Calculated properties

r²SCAN run on Ti3CN2 (C2/m), (100) surface, 13.5 Å film finished: mean nearest-neighbour distance = 2.064 Å, film thickness (nucleus to nucleus) = 12.10 Å, shortest interatomic contact = 1.987 Å
LDA run on rhombohedral In3GaP4 (indium gallium phosphide) (No. 160) finished: calculated widest gap in the density of states around E_F = 0.414 eV, calculated HOMO-LUMO energy gap ΔE_HL = 0.414 eV; vs experiment: In0.75Ga0.25P (P63mc): band gap 1.6 eV (nanostructure, 10 K, photoluminescence assigned to band-to-band emission)
GGA-PBE run on hexagonal MoB2 (molybdenum boride) (No. 194), C replacing B (CB) (site 2 of 3), 12.5% C finished: density of states N(E) averaged over approximately E_F ± 0.4 eV = 0.420 states/eV per atom
GGA-PBEsol run on beta-brass (CuZn), Nb replacing Zn (NbZn), 1 in 16 finished: density of states N(E) averaged over approximately E_F ± 0.4 eV = 0.381 states/eV per atom
GGA-PBEsol run on orthorhombic intermetallic TaW2 (001) (No. 69), 20.2 Å film finished: E_vac − E_F = 4.89 eV
LDA run on trigonal Na3TaSb2O9 (No. 164) finished: conduction-band effective mass = 0.29 m0
GGA-PBEsol run on InAlN2 (P3m1), Zn substituting for In (site 2 of 2), 1 in 8 finished: calculated widest gap in the density of states around E_F = 0.816 eV, calculated HOMO-LUMO energy gap ΔE_HL = 0.000 eV; vs experiment: Al0.5In0.5N (alloy, wurtzite, P63mc): optical gap 2.56 eV (film, sputtered on sapphire, degenerate n-type 10^20-10^21 cm-3, Burstein-Moss shifted)
GGA-PBEsol run on Al2TeSe, As replacing Te (AsTe) (site 3 of 3) in a sheet, 11.1% As finished: total magnetic moment per cell = 1 μ_B, largest on-site spin moment = 0.169 μ_B
SevenNet-l3i5+D3(BJ) (machine-learned potential) run on monoclinic Bi2Sb2S3Te2Se (No. 8), 2D sheet, 1 layer finished: cleavage energy E_cl = 0.44 J/m²
GGA-PBEsol run on trigonal Cs2CdHgBr6 (cesium cadmium mercury bromide) (No. 164) finished: mean atomic volume = 34.1 A^3/atom
r²SCAN run on tetragonal intermetallic TiNbCo6 (No. 123), Ta replacing Nb (TaNb), 1 in 4 finished: unit-cell parameter a = 3.576 Å, lattice constant c = 7.132 Å, average distance from the dopant site to its 12 nearest neighbors = 2.539 Å, volumetric strain based on volume per atom = 0.022 %
WC run on cubic ScAl3N4 (scandium aluminum nitride) (No. 221) finished: calculated widest gap in the density of states around E_F = 1.984 eV, calculated HOMO-LUMO energy gap ΔE_HL = 1.984 eV
GGA-PBEsol run on Fe4S2TeSe, 2D sheet (remark: doubtful) finished: density of states N(E) averaged over approximately E_F ± 0.4 eV = 0.679 states/eV per atom
PET-MAD-S 1.6 (machine-learned potential) run on WAlBi (I4mm) finished: elastic stiffness c44 = 90.45 GPa, VRH Poisson's ratio = 0.225, polycrystalline P-wave velocity = 4.280 km s⁻¹, transverse wave speed c_T in a polycrystalline solid = 2.549 km s⁻¹, elastic-constant Debye temperature T_D = 316.6 K
GGA-PBEsol run on orthorhombic InAl2P2As (No. 44) finished: bulk modulus = 76 GPa
GGA-PBE run on rhombohedral CdZnSeTe (No. 160), neutral antisite Te on the Se sublattice (TeSe), 28-atom cell finished: average outward displacement of the defect's nearest neighbors = 0.133 Å, largest displacement of a host atom = 0.141 Å